Calculated properties

RuCo₂Pt₃Ni₂ (space group P4mm) / r2SCAN (remark: doubtful: it includes the strain energy of another functional's geometry) / enthalpy of formation -0.03 eV per atom
Ga₂O₃ (space group R3m) / PBEsol (remark: without LO-TO splitting) / maximum zone-center phonon frequency (no LO-TO splitting) 692 1/cm [expt.: Ga2O3 (beta, monoclinic, C2/m): highest zone-centre phonon 767.3 cm⁻¹ (293 K, polarized micro-Raman)]
YIn₃Te₄ (space group I422) / SevenNet-0 (machine-learned potential) / lowest optical phonon frequency at Γ (imaginary shown as negative) -46.87 1/cm
Cu₂HgSiSe₄ (space group I4̄), 1 GPa / PBE+D3(BJ) / computed energy band gap 0.20 eV